Calculated properties

We ran DFT (r2SCAN) on the (10-10) surface of CaCu4Au (P-6m2) (another cut) and found that its γ$_{surf}$ is 1.21 J/m². We ran DFT (LDA) on the (103) surface of Pd3Zn (P4/mmm) and found that its work function is 5.27 eV. We ran r2SCAN+rVV10 on Ir1 Rh2 Te3 (P6$_{3}$/mmc) and found that its magnetization M is 0.00 μB per atom. We ran DFT (r2SCAN) on As2 Ga1 In1 S2 Zn2 (Pm) and found that its computed energy band gap is 0.94 eV. When CsBaP (Pbcn) is calculated with hybrid DFT (HSE06), the computed E$_{g}$^dir is 1.93 eV and the computed band gap with SOC is 1.94 eV. We ran QSGW with the vertex on ordered Ga$_{0.2}$Al$_{0.8}$As (I$\bar{4}$) and found that its vertex-corrected QSGW band gap is 2.56 eV and its minimum vertical gap E$_{g}$,dir at the vertex-corrected QSGW level is 2.90 eV. When Ge1 Li6 Sb6 Sn1 Te14 (R3) is calculated with DFT (r2SCAN), the D$_{calc}$ is 5.57 g cm⁻³, the E$_{compound}$ − E$_{competing}$ phases is 23 meV atom⁻¹ and the cohesion energy is 2.73 eV per atom. When LiCuTe (R-3m) is calculated with r2SCAN+D4, the D$_{calc}$ is 5.45 g cm⁻³ and the E$_{compound}$ − E$_{competing}$ phases is 108 meV atom⁻¹. When B2 Ge1 Te1 (I$\bar{4}$2d) (temperature: 300) is calculated with Boltzmann equation in the hybrid HSE06, the orientation-averaged phonon thermal conductivity at 300 K calculated with the HSE06 hybrid functional is 88.7 W/(m K), the smallest principal value of the HSE06 BTE lattice thermal conductivity tensor at 300 K is 88.43 W/(m K), the HSE06 Boltzmann-transport lattice thermal conductivity anisotropy (highest/lowest direction) at 300 K is 1.01, the mean ratio of phonon linewidth to phonon frequency at 300 K from the Boltzmann equation with HSE06 force constants is 0.07 % and the proportion of lattice thermal conductivity due to interband phonon tunnelling at 300 K (Boltzmann transport, HSE06) is 0.21 %. When Li3P (Fm-3m) (temperature: 1000) is calculated with PET-MAD corrected by r2SCAN+rVV10, by classical dynamics, the mean linear thermal expansion coefficient from 300 to 1000 K by molecular dynamics with a DFT-corrected potential is 55.7 ×10⁻⁶ K⁻¹. We ran DFT (r2SCAN) on O4 Ti3 (Pnma) and found that its compression modulus is 267 GPa. When Li1 S4 Ti3 (P$\bar{3}$m1) is calculated with DFT (r2SCAN), the root-mean-square band velocity at E$_{F}$ is 1.99 10⁵ m/s, the plasma frequency along the a axis is 2.26 eV, the ħω_p,b is 2.26 eV and the plasma energy along the c direction is 1.22 eV. When In1 Nb4 Zr2 (P4/nmm) is calculated with DFT (r2SCAN), the superconducting gap variation over the Fermi surface (r2SCAN) is 55 %, the superconducting coherence length in the clean limit is 21 nm, the clean-limit London penetration depth (r2SCAN) is 59 nm, the λ⟨ω²⟩ (r2SCAN) is 281 meV² and the Allen-Dynes logarithmic average frequency ω$_{ln}$ calculated with the r2SCAN functional is 11.3 meV. We ran r2SCAN+rVV10 on Ir1 Pt2 (P4/nmm) and found that its formation energy from the elements is 0.01 eV per atom. We ran AMSET (on r2SCAN's bands) on PbSn7O16 (Fmmm) (wavelength: 355, thickness: 2000, diameter: 50, bias: 3, gap: HSE06, bands: semilocal) and found that its μ$_{e}$ in the photodiode is 292.9 cm²/Vs and its hole drift mobility in the photodiode is 14.1 cm²/Vs. As measured, Hf0.5Ti0.5O2 (Pbcn) has a density of 7.21 g/cm³. We ran hybrid DFT (HSE06) on ordered Hf$_{0.5}$Ti$_{0.5}$O$_{2}$ (Cmmm) and found that its computed E$_{g}$^dir is 3.95 eV and its D$_{calc}$ is 7.04 g cm⁻³. Experimentally, LiN3 (C2/m) has a highest zone-centre phonon of 2092 cm⁻¹ (infrared-active asymmetric azide stretch). When LiN3 (C2/m) is calculated with r2SCANh (remark: without LO-TO splitting), the highest optical phonon frequency at Γ is 2243 cm⁻¹. When Hg1 In2 Te2 (P2$_{1}$/m) is calculated with r2SCAN+rVV10, the average volume per atom is 30.1 A^3/atom. When a (11$\bar{2}$3)-oriented surface of Bi1 In1 Pb2 (P$\bar{6}$m2) is calculated with r2SCAN+rVV10, the work function is 3.94 eV. We ran DFT (r2SCAN) on a (011)-oriented surface of Ru1 Tc1 Y1 (Ima2) and found that its γ$_{surf}$ is 1.96 J/m². When Be1 S3 Si1 (P4$_{2}$/mnm) is calculated with DFT (r2SCAN), the formation energy from the elements is -0.91 eV per atom. When Ca1 In1 Li1 P2 (P3m1) (temperature: 300) is calculated with Boltzmann equation in PET-MAD, on a structure that the potential relaxed and DFT didn't, the mean phonon thermal conductivity κ$_{ph}$ at 300 K from the Peierls-Boltzmann equation with a learned interatomic potential is 5.78 W/(m K), the κ$_{ph}$ at 300 K along the most thermally conductive direction, from the BTE using a machine learning potential (MLP) is 6.43 W/(m K), the MLIP-BTE phonon thermal conductivity at 300 K, minimised over all directions is 4.48 W/(m K), the κ$_{L}$,max/κ$_{L}$,min at 300 K (MLIP, BTE) is 1.44, the MLIP-BTE average κ$_{lat}$ at 300 K with no isotope scattering is 5.81 W/(m K) and the mode-averaged relative phonon linewidth ⟨Γ/ω⟩ (MLFF + BTE, 300 K) is 1.69 %. We ran DFT (r2SCAN) on Al1 N5 Ti4 (I4/mmm) and found that its shear modulus is 194 GPa and its modulus of elasticity is 475 GPa. When Cu2 Hg1 Si1 Te4 (I$\bar{4}$2m) (temperature: 600, bands: hse06, carriers: holes, doping: 19) is calculated with AMSET without the carriers' screening of phonons (r2SCAN's bands fitted to HSE06's, with spin-orbit coupling), the AMSET-predicted Seebeck coefficient α at n$_{h}$ = 10¹⁹ cm⁻³ and T = 600 K is 337 μV/K, the maximum p-type power factor at 600 K from AMSET is 23.1 μW/(cm K²), the AMSET best-axis power factor S²σ at optimal hole doping at 600 K is 23.2 μW/(cm K²), the p-type power factor anisotropy at 600 K (AMSET, best-axis peak over worst-axis value at the same doping) is 1.0 and the peak p-type ZT at 600 K with an assumed lattice thermal conductivity is 0.81.